titanium indium aluminum carbide (Ti2InAlC) [P4/mmm]; PBEsol; elastic tensor component C33: 254.8 GPa; elastic tensor component C44: 92.60 GPa; ħω_p (directional average): 3.727 eV; ħω_p,ab: 3.755 eV; c-axis Drude plasma frequency: 3.670 eV; ρ0λ averaged over transport directions: 12.51 10⁻¹⁶ Ω m²
lithium cadmium iodide (Li2CdI4) [P-42m]; r2SCAN; volume: 37.2 A^3/atom
intermetallic NiGaAl [F-43m]; r2SCAN+rVV10; calculated band-gap energy: 0.00 eV
hexagonal ZnSe, [11-20] axis strained uniaxially by -0.5%; rMS-RPBEl; volume: 23.4 A^3/atom; vs expt.: unstrained ZnSe (P63mc): volume = 22.39 Å³/atom (diffraction)
Al2In2N3As [Pm], biaxial ε∥ = -3%, (001) plane; PBEsol (remark: without LO-TO splitting); highest-frequency Γ mode without LO–TO splitting: 676 cm-1
intermetallic HfTaRh2 [P-1]; PBEsol; volume: 16.6 A^3/atom
yttrium tantalum boride (YTaB4) [P6/mmm]; HSE06; calculated band-gap energy: 0.00 eV
Ag5NaPo2F2 [I4/mmm]; PBEsol (remark: doubtful: the cell and its end members may not have kept one structure); ΔE_mix vs. Pm-3m Na3PoF and Pm-3m Ag3PoF: -18.93 meV/atom
ordered Sn0.5Ge1.5C [P3m1], biaxial ε∥ = +1.6%, (0001) plane; PET-OMAD-S (machine-learned potential); lowest zone-centre optic mode frequency (negative when imaginary): 76.78 cm-1
intermetallic WMoRu3Rh3 [Amm2]; r2SCAN+SOC; formation energy per atom: -0.19 eV/atom
titanium selenide (TiSe2) [P2_1/c]; r2SCAN (remark: doubtful: the gap is so narrow that the bands may be crossed or inverted); calculated band-gap energy: 0.09 eV; vs expt.: TiSe2 (1T, normal state (1x1x1), P-3m1): band gap = 0.08 eV (300 K, ARPES)
HfIrCuAl [F-43m]; MACE-MPA-0 (machine-learned potential); volume: 15.5 A^3/atom
cadmium aluminum sulfide (CdAl2S4) [R-3m], lattice parameters set to MgAl2S4 values; rVV10; lowest zone-centre optic mode frequency (negative when imaginary): 49.95 cm-1
Sn2Pb2TeSSe2 [Pm]; mBEEF (remark: doubtful: it includes the strain energy of another functional's geometry); ΔE_mix vs. P21/m PbSnSSe and P21/m PbSnTeSe: 7.142 meV/atom
TiNb7 [P4/mmm]; r2SCAN; DOS near EF (about ±0.2 eV): 1.586 states/eV per atom
intermetallic TiAgAu [I4mm]; r2SCAN; formation energy per atom: -0.24 eV/atom
Mn2AsPSe8 [P-1]; r2SCAN (remark: doubtful: it includes the strain energy of another functional's geometry); formation energy per atom: -0.33 eV/atom
lanthanum lutetium vanadium oxide (LaLuV2O8) [I-4m2]; HSE06; lowest zone-centre optic mode frequency (negative when imaginary): 92.78 cm-1
ordered Mg0.4Cd0.6S [R3m], under 0.5 GPa pressure; LDA; calculated band-gap energy: 1.74 eV
Tl2PdHgF6 [C2/m]; SevenNet-l3i5 (machine-learned potential) (remark: without LO-TO splitting); highest-frequency Γ mode without LO–TO splitting: 514 cm-1
intermetallic HfZnIn [P6_3/mmc]; PBEsol; lowest zone-centre optic mode frequency (negative when imaginary): 42.61 cm-1; e-ph resistivity at room temperature (I ∥ ab): 47.94 μΩ-cm; ρc (phonon-limited, 300 K): 14.39 μΩ-cm; λ: 0.295; electronic MFP λe (T = 300 K): 8.392 nm
cadmium mercury telluride (CdHg2Te3) [P3m1]; PBEsol; formation energy per atom: -0.22 eV/atom
Ba5Sb2OSe [P4/mmm]; PBEsol; calculated Eg^dir: 0.493 eV
B8 BaO, [1-100] axis strained uniaxially by +2.4%; PET-OMat-S (machine-learned potential) (remark: without LO-TO splitting); highest-frequency Γ mode without LO–TO splitting: 407 cm-1; vs expt.: unstrained BaO (Fm-3m): highest zone-centre phonon = 146 cm⁻¹ (infrared TO mode)
cubic TiS2 [Fd-3m]; r2SCAN; formation energy per atom: -1.50 eV/atom; vs expt.: TiS2 (P-3m1): formation enthalpy = -407 kJ/mol (powder, thermochemical tables of Kubaschewski et al.)
barium lanthanum zinc selenide (BaLa2ZnSe5) [I4/mcm]; PET-MAD-S 1.6 (machine-learned potential); elastic tensor component C44: 25.10 GPa; ν (Hill average): 0.286; longitudinal sound velocity vl (polycrystalline): 3.784 km s⁻¹; polycrystalline shear wave velocity: 2.070 km s⁻¹; Debye temperature derived from elastic moduli: 227.8 K
intermetallic Sc2MnIr2Sn [P-3m1]; r2SCAN+rVV10; volume: 17.1 A^3/atom
TaVSn2 [I4mm]; vdW-DF3-opt1; calculated band-gap energy: 0.00 eV
AgGa2SbTe2 [I-4m2]; PBEsol; bulk modulus B0: 49 GPa
cesium gold aluminum hydride (Cs2AuAlH6) [Cm]; PBEsol; mh* (harmonic average over directions): 1.063 m0; arithmetic mean of the Voigt and Reuss shear moduli: 4.50 GPa; isotropic Young's modulus in the Voigt–Reuss–Hill (VRH) scheme: 11.70 GPa; ν (Hill average): 0.299; longitudinal sound velocity vl (polycrystalline): 1.930 km s⁻¹
barium vanadium oxide (Ba2VO4) [I4/mmm]; optB86b-vdW+U; net magnetic moment μ: 0.14 μB per atom
intermetallic V2MoCr [Fm-3m]; r2SCAN; unit cell dimension a: 5.962 angstrom; density: 7.831 g cm⁻³; mean nearest-neighbor separation: 2.581 angstrom; d_min(V–first shell): 2.581 angstrom; distance from V to its farthest first-shell neighbor: 2.582 angstrom